Computed values

Ag2SnS2Se (Cmc21)
functional: DFT-r2SCAN
remark: doubtful
hole effective mass (harmonic mean over directions): 0.242 m0

CdMg₃O₄ (Imm2, no. 44)
functional: DFT-PBEsol
remark: without LO-TO splitting
highest phonon wavenumber at q = 0 (without LO–TO splitting): 582 cm-1

CuMo₂Ti (F4̄3m, no. 216)
functional: DFT-r2SCAN
remark: doubtful
bulk resistivity at room temperature: 57.7 micro-ohm cm

GaInZn₂Ti₂ (P6̄m2, no. 187)
functional: DFT-r2SCAN
formation energy from the elements: -0.26 eV atom⁻¹

LuCuOS (Cmme)
functional: DFT-PBEsol
lowest optical phonon frequency at Γ (imaginary shown as negative): -42.85 cm-1

CdSnPAs (I212121)
functional: PET-OMAD-S (machine-learned potential)
remark: without LO-TO splitting
highest phonon wavenumber at q = 0 (without LO–TO splitting): 321 cm-1

KNa2ZnH5 (Immm), -1% biaxial strain in the (001) plane
functional: DFT-r2SCAN
lattice parameter a: 3.614 Å
unit-cell edge length b: 5.722 Å
length of lattice vector c: 11.03 Å
volumetric mass density: 2.263 g/cc
average nearest-neighbor distance: 2.068 Å
distance from potassium to the closest atom in its first coordination shell: 2.760 Å

HgGeS (P3m1, no. 156), -1.2% biaxial strain in the (0001) plane
functional: rVV10
lowest optical phonon frequency at Γ (imaginary shown as negative): 21.50 cm-1

HfCaNa₂Te₄ (P2/m, no. 10), at 2 GPa
functional: DFT-r2SCAN
remark: without LO-TO splitting
highest phonon wavenumber at q = 0 (without LO–TO splitting): 221 cm-1

PbGeSi (C2/m, no. 12)
functional: DFT-PBEsol
remark: metallic, and in good metals electrons carry most of the heat; the lattice part leaves out scattering by electrons, so may be too high
lowest optical phonon frequency at Γ (imaginary shown as negative): 32.62 cm-1
average lattice thermal conductivity at 300 K: 8.493 W m-1 K-1
mean κ_lat of the monoisotopic crystal at T = 300 K: 8.623 W m-1 K-1

Sn₃PbTe₄ (Cmmm, no. 65)
functional: MACE-MPA-0 (machine-learned potential)
formation energy from the elements: -0.34 eV atom⁻¹

CuNb₂CS₂ (P3m1, no. 156), at 10 GPa
functional: PBEsol+DMFT
highest long-lived on-site d-electron moment in the paramagnetic (PM) phase: 0.057 μB
max. instantaneous d moment: 1.672 μB
quasiparticle mass enhancement 1/Z: 1.058

Sr4Zn (I4/m)
functional: DFT-PBEsol
formation energy from the elements: -0.04 eV atom⁻¹

Ta3Pd (Cmmm)
functional: EAM (force field)
remark: doubtful: it relaxed to a cell whose proportions differ from the given one's by over 8%; without LO-TO splitting
highest phonon wavenumber at q = 0 (without LO–TO splitting): 171 cm-1

barium monoxide (P6₃/mmc, no. 194), at 4 GPa
functional: rigid-ion Morse (force field)
volume per atom: 23.9 A^3/atom

Li2Zn2PSb (R3m)
functional: DFT (LDA)
formation energy from the elements: -0.43 eV atom⁻¹

Nb2Ga (I4/mmm)
functional: PET-OMat-S (machine-learned potential)
formation energy from the elements: -0.21 eV atom⁻¹

Cu₂Pd₃Ge (Cmmm, no. 65), -2% uniaxial strain along [010]
functional: DFT-r2SCAN
maximum distance from Ge to its first-shell neighbors: 2.849 Å
⟨ε⊥⟩: 0.819 %

potassium niobium oxide (P4mm, no. 99), -3% uniaxial strain along [001]
functional: PET-MAD-S 1.6 (machine-learned potential)
lowest optical phonon frequency at Γ (imaginary shown as negative): -175.6 cm-1

Zn₂Pb₃S₂Se₃ (R3m, no. 160), on the lattice of Pb3Sn2S2Se3
functional: DFT-r2SCAN
remark: without LO-TO splitting
highest phonon wavenumber at q = 0 (without LO–TO splitting): 226 cm-1

VCu2Zn (P4/mmm)
functional: DFT-PBEsol
bulk resistivity at room temperature: 15.4 micro-ohm cm

Al₃NiCoRu (P4mm, no. 99), +2% biaxial strain in the (001) plane
functional: DFT-r2SCAN
lattice strain perpendicular to the (001) planes: -1.320 %

AgKSe (P6₃/mmc, no. 194)
functional: BEEF-vdW
volume per atom: 29.5 A^3/atom
measured: AgKSe (P4/nmm): volume = 25.84 Å³/atom (diffraction)

Mg2ZnCdIn2 (P-4m2)
functional: HSE12s
density of states N(E) averaged over approximately EF ± 0.4 eV: 0.322 states/eV per atom

ZrSc₂Mg (P4mm, no. 99)
functional: DFT-PBEsol
bulk modulus: 60 GPa

fluorite-type nickel disilicide, +3.6% biaxial strain in the (111) plane
functional: DFT-PBEsol
remark: without LO-TO splitting
highest phonon wavenumber at q = 0 (without LO–TO splitting): 329 cm-1

Mo3Rh2Co (P-6m2), at 4 GPa
functional: PET-OMat-S (machine-learned potential)
lowest optical phonon frequency at Γ (imaginary shown as negative): 70.65 cm-1

TiBaN₂ (I4̄2d, no. 122), at 20 GPa
functional: DFT-PBEsol
volume per atom: 14.2 A^3/atom

LaBiO2Cl2 (P4mm)
functional: DFT-PBEsol
remark: without LO-TO splitting
highest phonon wavenumber at q = 0 (without LO–TO splitting): 462 cm-1

In₆P₃BiSb₂ (P3m1, no. 156)
functional: PET-OMat-S (machine-learned potential)
formation energy from the elements: -0.08 eV atom⁻¹

TaNb2Cr2Mo (Cmmm)
functional: DFT-PBEsol
remark: without LO-TO splitting
highest phonon wavenumber at q = 0 (without LO–TO splitting): 262 cm-1

PdNiGeSi (Pmc21)
functional: r2SCAN+rVV10
density of states N(E) averaged over approximately EF ± 0.2 eV: 0.268 states/eV per atom